Simulation summary

Rb$_2$KNbO$_4$ (I-42m), neutral interstitial O, 32-atom supercell, referenced to the pure elements
functional: r2SCAN+D3(BJ)
formation energy: 0.13 eV

Sb2Se3 (P21/m)
functional: DFT (r2SCAN)
computed smallest direct gap: 0.474 eV
experimental value: Sb2Se3 (orthorhombic, Pnma): smallest direct gap = 1.17 eV (298 K)

CoNiInSb (P2$_1$)
functional: DFT (PBEsol)
bulk modulus: 134 GPa

GdMn2Si2 (I4/mmm)
functional: mBEEF
net magnetic moment: 2.27 μB per atom
experimental value: saturation moment per atom = 0.9 μB (tetragonal ThCr2Si2-type, 5 K, vibrating sample magnetometry)

La$_5$GaSe$_4$ (I4/m)
functional: DFT (PBEsol)
bulk modulus: 70 GPa

TiRuRhZn (F-43m), (110) surface, 6.4 Å thick
functional: DFT (r2SCAN)
work function: 4.61 eV

Ir$_3$Rh$_5$ (P4/mmm), (110) surface, 3.8 Å thick
functional: hybrid DFT (HSE06)
density of states within about 0.2 eV of the Fermi level: 1.145 states/eV per atom

Sr3CaZn2 (P4/mmm)
functional: PET-OMat-S (machine-learned potential)
bulk modulus: 18 GPa

Nb3Ru7Ir2 (P-4m2), neutral Ru vacancy (site 4 of 4), 48-atom cell
functional: DFT (r2SCAN)
density of states within about 0.4 eV of the Fermi level: 0.936 states/eV per atom

Mg$_2$ScCu$_9$ (C2/m), neutral Mg vacancy, 36-atom supercell, referenced to the pure elements
functional: hybrid DFT (HSE06)
remark: doubtful: it includes the strain energy of another functional's geometry
formation energy: 1.61 eV

Ge$_5$Si (P2$_1$/m), (010) surface, 4.0 Å film with H-terminated surfaces
functional: DFT-LDA
computed smallest direct gap: 2.030 eV

CoAgCu$_3$ (R3m), neutral Cu vacancy (next to 3 Ag and 9 Cu), 35-atom host supercell
functional: DFT (r2SCAN)
density of states within about 0.4 eV of the Fermi level: 0.412 states/eV per atom
spin polarisation near the Fermi level: -33.67 %
net spin moment of the cell: 13.08 μB
largest spin moment on one atom: 2.001 μB

Fe$_6$Co (R-3), (11-20) surface, 5.2 Å thick
functional: DFT (PBEsol)
work function: 4.48 eV

Rb$_2$ZrBr$_3$Cl$_3$ (Fmm2)
functional: hybrid DFT (HSE06)
remark: doubtful: the cell and its end members may not have kept one structure
energy of mixing from Rb2ZrBr6 and Rb2ZrCl6 in the Fm-3m structure: 2.103 meV/atom

Ba$_2$PtAuAl$_4$ (Amm2)
functional: SG4
density of states within about 0.2 eV of the Fermi level: 0.534 states/eV per atom

Ti$_2$Al$_3$ (P4/m)
functional: EAM (force field)
shear modulus (Hill average): 63.00 GPa
Young's modulus (Hill average): 163.4 GPa
elastic constant C11: 205.0 GPa
elastic constant C12: 92.04 GPa
elastic constant C13: 105.6 GPa
elastic constant C33: 188.2 GPa

Ge3SSe5 (P31m)
functional: r2SCAN+D3(BJ)
bulk modulus: 39 GPa

Ti$_3$Al (trititanium aluminide) (P6$_3$/mmc), Mg atom occupying a Ti lattice site, substitution level 1/18
functional: DFT (r2SCAN)
computed gap between filled and empty levels: 0.000 eV

VW$_2$B$_2$ (P4/mbm)
functional: hybrid DFT (HSE06)
density of states within about 0.4 eV of the Fermi level: 0.326 states/eV per atom

La$_4$Ti$_3$O$_{12}$ (R-3), Cd atom occupying a Ti lattice site (site 2 of 2), substitution level 1/6
functional: r2SCAN+rVV10
net spin moment of the cell: 2 μB
largest spin moment on one atom: 0.603 μB

SrAlSiH (P3m1)
functional: r2SCAN+D3(BJ)
computed smallest direct gap: 1.511 eV

InGa3AlN5 (R3m)
functional: TASK
computed widest gap near the Fermi level: 1.819 eV
computed gap between filled and empty levels: 1.819 eV

TaSnSe2 (P-6m2), (11-20) surface, 10.2 Å film
functional: MACE-MPA-0 (machine-learned potential)
surface energy: 0.66 J/m²

In$_2$S$_3$ (indium sulfide) (Pbam), isolated sheet, 1L nanosheet
functional: r2SCAN+D3(BJ)-ATM
ionization potential: 6.75 eV